Computed values

MgTiF6 in Fm-3m, In substituting for Mg, 1 in 4 | r2SCAN | a-axis length 7.531 angstrom | avg. dopant–NN distance (6 neighbors) 2.067 angstrom | volumetric strain based on volume per atom -6.198 %
Ca3BiO6 in R-3 | r2SCAN | a-axis length 9.662 angstrom | c-axis lattice parameter 11.35 angstrom
InGa2BAs4 in R3m | r2SCAN | a-axis length 3.940 angstrom | c-axis lattice parameter 39.08 angstrom | mass density 5.355 g/cm³ | average nearest-neighbor distance 2.341 angstrom | smallest interatomic separation 2.053 angstrom
Eu2GeSe4 in P21 | PBEsol | a-axis length 6.803 angstrom | unit cell dimension b 7.016 angstrom | c-axis lattice parameter 8.089 angstrom [experiment: a = 6.964, b = 7.055, c = 8.4 Å (single crystal, 295 K, single-crystal X-ray diffraction, on the paper's own axes)]